(SF6)7(TeF6) [No. 229] by HSE06 hybrid DFT -> computed band gap 7.13 eV
Ruddlesden-Popper Sr2TiO4 [No. 139] by TASK -> computed band gap 2.82 eV [measured: optical gap = 3.46 eV (from a Tauc plot for an indirect gap, at an unstated temperature, by diffuse reflectance, on a powder)]
Mg8Cd23SnSe32 [P-42m] by HSEsol -> computed band gap 0.93 eV
lutetium bismuth tantalum oxide (Lu8Bi7TaO32) [No. 5] by HSE06 hybrid DFT -> computed band gap 2.46 eV
AgHf8Zr7O32 [P1] by HSE06 hybrid DFT -> computed band gap 1.68 eV
iron aluminum silicide (Fe2Al3Si) [No. 227] by r2SCAN meta-GGA -> computed band gap 0.00 eV
Ru2SeS3 [P21] by DD-r2SCANH with spin-orbit coupling -> computed band gap 1.11 eV
Sm3Si6N11 [No. 100] by HSE06 hybrid DFT (remark: 4f levels left out) -> computed band gap 4.19 eV
PbYF5 [C2/c] by HSE06 hybrid DFT -> computed band gap 6.57 eV
Fe-Co compound FeCo6 [No. 166] by r2SCAN meta-GGA -> computed band gap 0.00 eV
tantalum tungsten boride (TaWB) [No. 8] by r2SCAN meta-GGA -> computed band gap 0.00 eV
Ca2RuGe2 [C2/m] by r2SCANh -> computed band gap 0.00 eV
Li6Be3(BO3)4 [No. 2] by HSE06 hybrid DFT -> computed band gap 7.47 eV
Ca7SnTa12O38 [R3] by DD-r2SCANH with spin-orbit coupling -> computed band gap 4.12 eV
Zn2SeS [P-4m2] by DFT (PBEsol) -> computed band gap 1.55 eV
Co5Te4O11Cl4 [No. 2] by r2SCAN+U+rVV10 -> computed band gap 3.04 eV